Simulation summary

Q: What does r²SCAN give for Mn2CoPb (Imm2, No. 44)?
A: The volume is 16.2 Å³ per atom.

Q: What does optB86b-vdW give for Ga2GeSe (I-42d, No. 122)?
A: The volume is 24.3 Å³ per atom.

Task: estimate the r²SCAN result for Cs3Bi (Fm-3m).
Answer: volume 51.4 Å³ per atom

Q: What does r²SCAN give for bismuth magnesium titanate (R3, No. 146)?
A: The volume is 12.6 Å³ per atom.

Task: estimate the r²SCAN result for Ba3Nb4O12 (Im-3m, No. 229).
Answer: volume 14.0 Å³ per atom

Q: What does r²SCAN+rVV10 give for Ag2SiS3 (P21/c, No. 14)?
A: The volume is 20.9 Å³ per atom.

Task: estimate the r²SCAN result for CeNi6Zn6 (Immm, No. 71).
Answer: volume 13.3 Å³ per atom

Q: What does r²SCAN give for ScMo2O6 (P21/c)?
A: The volume is 11.3 Å³ per atom.

Q: What does r²SCAN give for HfCo2Si2 (I4/mmm, No. 139)?
A: The volume is 13.1 Å³ per atom.

Q: What does r²SCAN give for Ca2BN2F (Pnma, No. 62)?
A: The volume is 13.8 Å³ per atom.
Experimentally, it has a volume of 13.91 Å³/atom (diffraction).

Task: estimate the r²SCAN result for tetragonal Mo5Si3 (I4/mcm).
Answer: volume 14.2 Å³ per atom
As measured, Mo5Si3 (I4/mcm) has a volume of 14.17 Å³/atom (diffraction).

Q: What does r²SCAN give for PrTiN2 (R-3m, No. 166)?
A: The volume is 12.9 Å³ per atom.

Q: What does HSE06 give for scheelite strontium tungsten oxide (I41/a, No. 88)?
A: The volume is 14.8 Å³ per atom.

Q: What does r²SCAN give for Ti2Zn2In (I4/mmm, No. 139)?
A: The volume is 16.6 Å³ per atom.

Task: estimate the r²SCAN result for Ta6AlSb (Pm-3).
Answer: volume 17.9 Å³ per atom

Q: What does r²SCAN+D4 give for BiScTe3 (R3m, No. 160)?
A: The volume is 32.5 Å³ per atom.

Task: estimate the r²SCAN+rVV10 result for low carnegieite (NaAlSiO4).
Answer: volume 13.1 Å³ per atom
Experiment gives NaAlSiO4 (Pca21) a volume of 13.26 Å³/atom (diffraction).

Task: estimate the r²SCAN+rVV10 result for hexagonal yttrium trihydroxide.
Answer: volume 8.5 Å³ per atom
Experiment gives it a volume of 8.59 Å³/atom (diffraction).

Task: estimate the r²SCAN result for K2CaP2O6 (C2/m, No. 12).
Answer: volume 14.8 Å³ per atom

Q: What does r²SCAN give for ScIn3S6 (R3, No. 146)?
A: The volume is 22.1 Å³ per atom.

Q: What does r²SCAN give for C15b LaMgNi4?
A: The volume is 14.8 Å³ per atom.

Q: What does HSE06 give for BaGa2SiSe6 (P1, No. 1)?
A: The volume is 27.1 Å³ per atom.

Q: What does r²SCAN give for Li2SO4·H2O (P21, No. 4)?
A: The volume is 10.2 Å³ per atom.
When it is measured, the volume is 10.33 Å³/atom (diffraction).

Task: estimate the r²SCAN result for ZrTi2Bi (P42/mmc, No. 131).
Answer: volume 20.4 Å³ per atom